Computed values

Task: estimate the MS1 result for orthorhombic Ba2SeS2 (space group Cmc21, orthorhombic).
Answer: Ba2Se3–Ba2S3 mixing energy (Cmc21 endmembers as reference) 2.626 meV/atom

Q: What does r2SCAN give for orthorhombic SrYPt2 (space group Amm2, orthorhombic) (in the unit cell of CaYPt2)?
A: The mean nearest-neighbour distance is 2.861 Å and the average nearest-neighbor distance at the 7-coordinate Sr site is 3.006 Å.

Q: What does evGW0@r2SCAN give for chalcopyrite ZnSnAs2?
A: The computed E_gap is 0.7 eV.
Experiment gives it a band gap of 0.67 eV.

Q: What does MACE-MPA-0 (machine-learned potential) give for rhombohedral LaNiO3?
A: The atomic volume is 12 Å³/atom.
In experiments on it, the volume is 11.25 Å³/atom (diffraction).

Q: What does r2SCAN+rVV10 give for hexagonal BaNiCu (space group P-6m2, hexagonal) (in the unit cell of BaNiZn)?
A: The D(E) averaged from about 0.2 eV below to about 0.2 eV above EF is 0.637 states/eV per atom, the Fermi velocity averaged over the Fermi surface is 3.894 10⁵ m/s and the maximum local spin moment is 0.000 μB.

Task: estimate the r2SCAN result for half-Heusler TaIrGe ((110) biaxial strain, ε = +2%) (remark: without LO-TO splitting).
Answer: highest phonon wavenumber at q = 0 (without LO–TO splitting) 206 1/cm

Task: estimate the PET-MAD-S 1.6 (machine-learned potential) result for CsBrCl2 (space group P63/mmc) (remark: doubtful: it relaxed to a cell whose proportions differ from the given one's by over 8%).
Answer: C11 23.51 GPa, C12 5.84 GPa, C13 -1.12 GPa, C33 13.39 GPa and C44 -1.67 GPa

Q: What does r2SCAN+rVV10 give for triclinic MnPtSe4 (space group P-1, triclinic)?
A: The net magnetization is 0.0 μB/atom.

Task: estimate the HSEsol result for tetragonal Sr2ScAg3 (space group P4/mmm, tetragonal).
Answer: C33 76.25 GPa, C44 19.40 GPa, ν_VRH 0.306, speed of sound (longitudinal, polycrystalline) 3.387 km s⁻¹, transverse sound velocity vt of the polycrystalline aggregate 1.792 km s⁻¹ and Debye characteristic temperature from elastic data 202.8 K

Task: estimate the HSE06 result for orthorhombic InAl2SbAs2 (space group Immm, orthorhombic).
Answer: computed E_gap 0.0 eV

Q: What does EAM (force field) give for orthorhombic Ta3WCo2 (space group Fmm2, orthorhombic) ((001) biaxial strain, ε = -0.75%)?
A: The atomic volume is 15 Å³/atom.

Task: estimate the HSE06+D3 result for orthorhombic LuScTe2BrCl (space group Pmm2, orthorhombic) ((001) biaxial strain, ε = +1.5%).
Answer: atomic volume 33 Å³/atom

Q: What does AM05 give for trigonal NaLiCdO2 (space group P3m1, trigonal) ((11-20) biaxial strain, ε = -1.5%)?
A: The atomic volume is 12 Å³/atom.

Q: What does MACE-MPA-0 (machine-learned potential) give for NiZnGe (space group P4/nmm) (remark: without LO-TO splitting)?
A: The highest phonon wavenumber at q = 0 (without LO–TO splitting) is 207 1/cm.

Q: What does DD-RSH-CAM give for monoclinic Sr2Sb2O2S3 (space group C2/m, monoclinic) ((001) biaxial strain, ε = -2.4%)?
A: The computed E_gap is 1.8 eV.
Experimentally, unstrained Sr2Sb2O2S3 (P21/c) has a band gap of 2.44 eV (powder, diffuse reflectance).

Task: estimate the r2SCAN result for triclinic Zn6Se2Te3S (space group P1, triclinic).
Answer: directionally averaged hole effective mass (harmonic mean) 0.271 m_e, shear modulus (VRH average) 28.14 GPa, Hill-averaged Young's modulus 72.67 GPa, highest zone-center phonon frequency of the computed cell 280.7 1/cm, Zn3SeTe2–Zn3SeS2 mixing energy (Cc endmembers as reference) 20.00 meV/atom and ν_VRH 0.291